When Ag3Cu3Sn2 (Pm) (-2% biaxial strain in the (001) plane) is calculated with PET-OMAD-S (machine-learned potential), the volume is 15.9 A^3/atom.
We ran WC on B1 Si2 Ti6 (No. 189) (-0.8% isotropic strain within the (0001) plane) and found that its density of electronic states g(E) within roughly 0.2 eV on either side of the Fermi level is 0.672 states/eV per atom.
We ran PET-OMat-S (machine-learned potential) on GeF2 (Fm-3m) (remark: doubtful: it includes the strain energy of another functional's geometry) and found that its relative energy E_rel (reference: P212121 structure) is 160.5 meV/atom.
When Ni (Fm-3m) is measured, the ordered moment is 0.62 μB (for Ni, neutron scattering). When Ni (No. 139) is calculated with DFT-PBEsol, the density of electronic states g(E) within roughly 0.2 eV on either side of the Fermi level is 1.436 states/eV per atom, the mean Fermi velocity ⟨vF⟩ is 3.127 10⁵ m/s, the spin polarization ratio near the Fermi energy is -65.63 % and the largest single-site spin moment (m_max) is 0.571 μ_B.
We ran DFT-r2SCAN on Al3 Cu3 Ru4 (No. 12) (-1.5% isotropic strain within the (001) plane) and found that its length of lattice vector a is 14.69 Å, its unit-cell parameter b is 2.929 Å, its c-axis length is 6.101 Å, its density is 8.753 g cm⁻³, its mean nearest-neighbour distance is 2.504 Å and its minimum first-shell distance around Al is 2.511 Å.
When M'-YTaO4 (No. 13) (-2.25% isotropic strain within the (001) plane) is calculated with DFT-PBEsol, the conduction-band effective mass is 1.79 mₑ.
When Cl1 Cu2 N1 (No. 5) is calculated with DFT-PBEsol, the mean Fermi velocity ⟨vF⟩ is 2.260 10⁵ m/s.
When CuAu-type In0.5Ga0.5P is calculated with PET-OMat-S+D3(BJ) (machine-learned potential), the volume is 22.8 A^3/atom.